| Crystal | Space group | System | Method | Remark | Result | observed |
|---|---|---|---|---|---|---|
| Y3NiSn2 | Pnma | - | r2SCAN | the magnetic order is undecided | maximum local moment m_max 0.10 Bohr magnetons; saturation magnetic polarisation Js 0.06 T; spin polarization ratio at the Fermi energy (absolute value) 4 % | - |
| SmCu₂Sn₂ | #129 | - | r2SCAN | 4f moments left out | total magnetic moment per atom 0.00 μ_B/atom | - |
| BaW₂O₆(SeO₃) | #4 | - | derived from G0W0@HSE06 | - | band gap increase from HSE06 to G0W0 1.04 eV | - |
| C15 LaRu2 | Fd-3m | - | r2SCAN | - | density ρ 9.96 g/cc; E_hull (compound itself excluded from the hull) 62 meV/atom; E_coh 5.61 eV per atom; N(EF) 1.08 per eV per atom | - |
| hexagonal Mn₃Ga (303̄1) surface | - | - | r2SCAN | - | work function Φ 4.28 eV | - |
| calcium magnesium nitride (CaMg₂N₂) | #164 | - | derived from diffusion Monte Carlo on cohesion (with LDA's fixed nodes) and from the RPA on formation and cohesion (on r²SCAN's orbitals) | - | amount by which the random phase approximation underestimates the cohesive energy 0.17 eV per atom | - |
| AgCuZnGeTe₄ | #82 | - | r²SCAN+rVV10 | - | calculated electronic band gap 0.44 eV | - |
| NaSr3SbO6 | R-3c | - | HSE06 | - | calculated Eg^dir 5.04 eV | - |
| Cu₃GaS₄ | #121 | - | r²SCAN, harmonic | - | r2SCAN wavenumber of the lowest Γ-point optical phonon (negative when imaginary) 97 1/cm; ω_max(Γ) (r2SCAN, no LO-TO splitting) 347 1/cm; lowest r2SCAN vibrational frequency among modes that double the unit cell (negative for an imaginary mode) 67 1/cm; frequency of the most unstable phonon mode from r2SCAN (negative, or 0 if all modes are stable) 0 1/cm; ω_max (r2SCAN) 348 1/cm; r2SCAN phonon frequency averaged over all modes 213 1/cm | - |
| TaMoO5 | C2/c | - | r²SCAN+U | the magnetic order is undecided | total magnetic moment per atom 0.14 μ_B/atom | - |
| CrNiP | Pnma | (101) surface | r2SCAN | - | surface energy γ 1.68 J m-2 | - |
| SrPbMnS4 | Fdd2 | - | r²SCAN+rVV10 | - | incompressibility 39 GPa | - |
| Li₂B₂Se₅ | #15 | - | derived from G0W0@r²SCAN | - | calculated G0W0 direct quasiparticle gap 3.14 eV | - |
| Al₂SbAs | #122 | - | vdW-DF-cx | - | density ρ 4.01 g/cc; E_hull (compound itself excluded from the hull) 15 meV/atom | - |
| Y₂Ni₂Ga₇Ge | #38 | - | r2SCAN | - | formation energy from the elements -0.54 eV per atom | - |
| Ni₆O₇ (111̄) surface | #2 | - | r2SCAN | - | surface energy γ 1.16 J m-2 | - |
| NaSi | C2/c | - | r²SCAN+rVV10 | - | formation energy from the elements -0.06 eV per atom | - |
| HfMn6Sn6 | P6/mmm | - | r²SCAN+DMFT at 600 K with a fixed double counting | - | DMFT magnetic-ion character of the band-edge states (lesser of the two edge values, 0 if there is no gap or a broad band defines it) 0.00 %; average long-lived magnetic moment of the Mn atoms from DMFT 2.80 Bohr magnetons | - |
| NbV₂O₆ | #1 | - | r²SCAN+U | - | modulus of rigidity 73 GPa; E-modulus 187 GPa | - |
| Zr₂CuSi | #31 | - | r2SCAN | - | mean atomic volume 17.9 Å³/atom | - |
| BaTi2O5 | Pnma | - | derived from the RPA on formation and cohesion (on r²SCAN's orbitals) | - | RPA formation energy per O atom -5.30 eV | - |
| Sc3HfN4 | Cmmm | - | r2SCAN | - | formation energy from the elements -2.18 eV per atom | - |
| paramontroseite vanadium dioxide | #62 | - | HSE06 | - | Young's modulus E from the HSE06 hybrid functional 199 GPa; shear modulus (HSE06) 78 GPa; B 153.2 GPa | VO2 (monoclinic M1, P21/c): bulk modulus = 194 GPa (single crystal, 300 K, single-crystal XRD equation of state) |
| Ag2ZnSiTe4 | I-4 | - | r²SCAN+rVV10 | - | mean atomic volume 29.3 Å³/atom | - |